Calculated properties

DFT-PBE run on yuanjiangite (AuSn) (remark: doubtful: the differences between the cells may be largely numerical noise or rounding) finished: lowest optical phonon at the zone centre (negative if imaginary) = 52.67 cm⁻¹
DFT-PBEsol run on NbWV2O8 (Cmm2, #35), (100) biaxial strain, ε = -2.4% finished: volume = 10.2 Å³ per atom
PET-MAD-S 1.6 (machine-learned potential) run on TaNbRu2 (I4/mmm) (remark: doubtful: it relaxed to a cell whose proportions differ from the given one's by over 8%) finished: bulk modulus = 205 GPa
r2SCAN+D3(BJ) run on Zn2PBr, free-standing 2D crystal, +1.5% uniaxial strain along the shortest lattice vector (remark: doubtful) finished: electron affinity = 3.70 eV
DFT (LDA) run on HgBa2CuO4 (P4/mmm, #123), (001) biaxial strain, ε = -1.5% (remark: without LO-TO splitting) finished: highest zone-center phonon frequency = 648 cm⁻¹
vdW-DF-C09 run on Ga2AlSb3 (Imm2, #44) (remark: without LO-TO splitting) finished: highest zone-center phonon frequency = 315 cm⁻¹
optB88-vdW run on β-Ti (remark: doubtful: the cell is unstable against strain in DFT) finished: elastic constant C11 = 94.09 GPa, elastic constant C12 = 115.1 GPa, elastic constant C44 = 34.06 GPa
DFT-PBEsol run on PbZn3S4 (R3m, #160) finished: calculated smallest direct gap = 1.193 eV
CHGNet 0.3.0 (machine-learned potential) run on Nb3AlC2 (P63/mmc, #194) finished: volume = 13.7 Å³ per atom
SevenNet-l3i5 (machine-learned potential) run on rock-salt RbBr (Fm-3m, #225), (001) biaxial strain, ε = +1% finished: volume = 44.4 Å³ per atom [experimental value: unstrained RbBr (Fm-3m): volume 40.65 Å³/atom (diffraction)]
DFT-PBEsol run on GaAlPBi (Pmm2, #25) finished: lowest optical phonon at the zone centre (negative if imaginary) = 52.34 cm⁻¹
DFT (r2SCAN) run on InAu3O2 (Pmma, #51), ε_[001] = +2.25%, uniaxial finished: lattice constant a = 7.524 Å, lattice constant b = 6.097 Å, lattice constant c = 5.071 Å, density = 10.53 g/cm³, mean distance to the nearest neighbour = 2.095 Å, shortest distance from In to its first shell of neighbours = 2.388 Å
PBE+U run on CuNi5O8 (R-3m) finished: lattice constant a = 5.839 Å, lattice constant c = 14.38 Å
DFT-PBE run on BaSrNb2O6 (P4/mmm, #123), (100) biaxial strain, ε = +3% finished: lattice constant c = 8.414 Å, density = 5.866 g/cm³, mean distance to the nearest neighbour = 2.230 Å, shortest distance from O to its first shell of neighbours = 2.020 Å, longest distance from O to its first shell of neighbours = 2.142 Å, strain normal to the (100) plane = -1.410 %
DFT (LDA) run on Sn2SSe3 (P-3m1), +0.5% biaxial strain in the (0001) plane finished: mean electron effective mass = 0.32 electron masses
DFT-PBE run on Cu2NI (I-4m2, #119), under 4 GPa finished: density of states within about 0.2 eV of the Fermi level = 0.645 states/eV per atom, mean Fermi velocity = 3.540 10⁵ m/s
rev-vdW-DF2 run on Sc2IrCoO6 (P4mm, #99) finished: density of states within about 0.2 eV of the Fermi level = 0.372 states/eV per atom, spin polarisation near the Fermi level = 6.74 %, largest spin moment on one atom = 0.365 μB
DFT-PBE run on InGa2AlO6 (Cm, #8), (100) biaxial strain, ε = +1.5% finished: longest distance from In to its first shell of neighbours = 2.250 Å, strain normal to the (100) plane = -1.795 %
DFT (r2SCAN) run on Na2La2Ti3O10 (I4/mmm) (remark: doubtful) finished: hole mass (harmonic mean over directions) = 1.617 m_e
r2SCAN+rVV10 run on Ga3B3N5As (P3m1, #156) finished: lattice constant a = 2.807 Å, lattice constant c = 17.67 Å, density = 5.325 g/cm³, mean distance to the nearest neighbour = 1.719 Å, shortest distance from As to its first shell of neighbours = 2.441 Å, longest distance from As to its first shell of neighbours = 2.441 Å
HSE06@PBE run on aluminate sodalite Cd4Al6O12S finished: calculated band gap = 4.22 eV
MACE-MPA-0 (machine-learned potential) run on Mn2Fe3Ni7 (Fmmm, #69), (001) biaxial strain, ε = -0.5% finished: volume = 11.3 Å³ per atom
DFT (LDA) run on NaLiGe2Ta2O10 (C2, #5), under 2 GPa finished: volume = 11.7 Å³ per atom
rSCAN run on LiGaF4 (P-43m, #215) finished: formation energy = -2.91 eV per atom